Calculated properties

ordered Mg0.25Zn0.75S [#25] (+2% biaxial strain in the (001) plane) was studied in DFT-PBE, where its atomic volume equals 21 Å³ per atom.
HgAlO2 [R-3m] (at 2 GPa) was studied in PET-MAD-S 1.6 (machine-learned potential), where its atomic volume equals 11 Å³ per atom.
Ba2OBr2 [#65] was studied in RPBE, where its atomic volume equals 33 Å³ per atom.
Rh [#194] was studied in GFN1-xTB (tight binding), where its atomic volume equals 14 Å³ per atom. When Rh (Fm-3m) is measured, the volume is 13.75 Å³/atom (diffraction).
Within DFT-PBE, rock-salt TiN [Fm-3m] (at 6 GPa) is found to have an atomic volume of 9 Å³ per atom. As measured, TiN (Fm-3m) at ambient pressure has a volume of 9.49 Å³/atom (diffraction).
Within DFT-PBE, Ba2NbSnO6 [#123] (-0.75% biaxial strain in the (001) plane) is found to have an atomic volume of 15 Å³ per atom.
CoNiGeSi [#26] (+3% uniaxial strain along [100]) was studied in DFT-PBE, where its atomic volume equals 13 Å³ per atom.
Within DFT-PBE, wurtzite InAs [#186] is found to have an atomic volume of 30 Å³ per atom. Experiment gives InAs (F-43m) a volume of 27.79 Å³/atom (diffraction).
ZrSnO4 [C2] (+1.5% biaxial strain in the (001) plane) was studied in DFT (r2SCAN), where its atomic volume equals 25 Å³ per atom.
Within AM05, NaGa4 [#139] (-0.5% uniaxial strain along [001]) is found to have an atomic volume of 20 Å³ per atom. When unstrained NaGa4 (I4/mmm) is measured, the volume is 20.17 Å³/atom (diffraction).
Ag [Fm-3m] was studied in GFN1-xTB (tight binding), where its atomic volume equals 19 Å³ per atom. In experiments on it, the volume is 16.87 Å³/atom (diffraction).
Within DFT (r2SCAN), SbNbO4 [P21/c] (started as P21/c) is found to have an atomic volume of 14 Å³ per atom. In experiments on SbNbO4 (Pna21), the volume is 13.47 Å³/atom (diffraction).